First-principles data

Compound, Symmetry, Case, Functional, Remark, Result, observed
CaPbCu4O6, "P2_1/m, #11", 2 + 2 superlattice, DFT-PBEsol, -, G_VRH 23.30 GPa; E_Hill 62.75 GPa; isotropic Poisson ratio (VRH) 0.347; aggregate compressional wave velocity VP 3.954 km s⁻¹; polycrystalline transverse sound velocity 1.916 km s⁻¹; θD from elastic constants 272.4 K, -
CoPtCu, "C2/m, #12", -, MACE-MPA-0 (machine-learned potential), -, G_VRH 75.05 GPa; E_Hill 198.3 GPa; isotropic Poisson ratio (VRH) 0.321; aggregate compressional wave velocity VP 4.618 km s⁻¹; polycrystalline transverse sound velocity 2.369 km s⁻¹; θD from elastic constants 334.8 K, -
TaTiCo2Pt2Al2, "Pmm2, #25", 1 + 1 superlattice, LAK, -, DOS within ~0.4 eV of EF 0.684 states/eV per atom, -
CuAgCd10, "P4/mmm, #123", 2 + 2 superlattice, PET-OMat-S (machine-learned potential), -, cell volume per atom 21 Å3/atom, -
Ni2SnTe2, -, sheet, DFT (LDA), -, DOS within ~0.2 eV of EF 0.548 states/eV per atom, -
TiTaRe4, F-43m, -, PET-OMAD-S (machine-learned potential), -, cell volume per atom 16 Å3/atom, -
ordered Si0.5Sn0.25Ge0.25, "P-4m2, #115", 1 + 1 superlattice, WC, -, θD from elastic constants 372.0 K, -
BaSrCaMgCd2Sb2As2, Cm, 2 + 2 superlattice, hybrid DFT (HSE06), -, formation energy from the elements -0.9 eV atom⁻¹, -
LiNbO3-type zinc metastannate, "R3c, #161", -, DFT-PBEsol, -, hole effective mass mh* harmonically averaged over directions 2.191 m0, -
Cu10AlIn, P-62m, 2 + 2 superlattice, DFT (r2SCAN), -, DOS within ~0.4 eV of EF 0.273 states/eV per atom, -
Sc4Os3Ru3Co2, "R-3m, #166", 2 + 2 superlattice, PBEsol+DMFT, -, largest paramagnetic-state d-shell local moment at long times 0.413 μ_B; largest instantaneous d-shell moment m_inst 1.535 μ_B; m*/m_band 1.295, -
TaMoRu2Si2, Pmm2, 1 + 1 superlattice, DFT-PBEsol, -, formation energy from the elements -0.5 eV atom⁻¹, -
SnSe2, I-42d, -, hybrid DFT (HSE06), -, median energy of optical excitations 5.478 eV, -
LaNiGe2, "Cmcm, #63", -, hybrid DFT (HSE06), -, DOS within ~0.4 eV of EF 0.330 states/eV per atom, -
SrEu2Bi2, P-3m1, -, TASK, -, total magnetic moment per atom 2.8 μB/atom, -
TaRh, "Pmma, #51", -, AM05, -, formation energy from the elements -0.4 eV atom⁻¹, -
Te2As2S, -, "2D sheet, two layers, parallel, Te over As", v2-sregTM, -, ionization potential (IP) 4.9 eV, -
Hg2ZnCdS4, Cm, 1 + 1 superlattice, PET-MAD-S 1.6 (machine-learned potential), -, G_VRH 17.55 GPa; E_Hill 47.97 GPa; highest Γ-point phonon frequency of the simulation cell 312.6 cm-1; isotropic Poisson ratio (VRH) 0.367; aggregate compressional wave velocity VP 3.702 km s⁻¹; polycrystalline transverse sound velocity 1.699 km s⁻¹, -
Ca2CuZn4Ge3, P-4m2, -, DFT-PBEsol, -, DOS within ~0.4 eV of EF 0.262 states/eV per atom, -
CsMnBr3, P63/mmc, -, r2SCAN+rVV10, not the ground state, cell volume per atom 32 Å3/atom, volume 32.76 Å³/atom (diffraction)
molybdenum monoarsenide, "I4_1md, #109", -, PBEsol+DMFT, -, largest paramagnetic-state d-shell local moment at long times 0.119 μ_B; largest instantaneous d-shell moment m_inst 1.756 μ_B; m*/m_band 1.142, -
Mg2HgAs2, "P3m1, #156", -, PET-OMat-S (machine-learned potential), -, G_VRH 14.17 GPa; E_Hill 39.02 GPa; c11 81.83 GPa; c12 50.20 GPa; c13 33.18 GPa; c33 81.07 GPa, -
MgPbP2, I-42d, -, DFT (r2SCAN), -, me* 0.10 m0, -
YLu, "P-6m2, #187", 3 + 3 superlattice, optB88-vdW, doubtful: it includes the strain energy of another functional's geometry, formation energy from the elements 0.0 eV atom⁻¹, -
ferroelectric LiTaO3, R3c, -, CAM-B3LYP, -, computed band gap Eg 8.5 eV, band gap 4.6 eV
L12 Pt3Sn, "Pm-3m, #221", -, RPA@r2SCAN, -, formation energy from the elements -0.4 eV atom⁻¹, "formation enthalpy -200 kJ/mol (give or take 0.022, at 298 K, by direct calorimetry)"
BaAg2ZnSi, "Imm2, #44", -, DFT (r2SCAN), -, cell length a 4.534 Å; length of lattice vector b 4.643 Å; unit cell dimension c 10.75 Å; volumetric mass density 6.554 g/cm^3; ⟨dNN⟩ 2.789 Å; average bond length from Si to its 4 closest atoms 2.654 Å, -
Ru3AsP, P-3m1, 2 + 2 superlattice, DFT (LDA), -, computed band gap Eg 0.0 eV, -
Cu2InAlS2TeSe, "P1, #1", 2 + 2 superlattice, DFT-PBEsol, -, hole effective mass mh* harmonically averaged over directions 0.325 m0, -
platinum digermanide, "Fm-3m, #225", -, hybrid DFT (HSE06), doubtful: it includes the strain energy of another functional's geometry, formation energy from the elements -0.4 eV atom⁻¹, -
PdPtSi, P4/mmm, 2 + 2 superlattice, PBEsol+DMFT, -, largest paramagnetic-state d-shell local moment at long times 0.011 μ_B; largest instantaneous d-shell moment m_inst 0.740 μ_B; m*/m_band 1.012, -
V4W2MnFe, "Pmm2, #25", -, SevenNet-0 (machine-learned potential), -, G_VRH 23.40 GPa; E_Hill 67.79 GPa; highest Γ-point phonon frequency of the simulation cell 246.5 cm-1; isotropic Poisson ratio (VRH) 0.449; aggregate compressional wave velocity VP 4.855 km s⁻¹; polycrystalline transverse sound velocity 1.480 km s⁻¹, -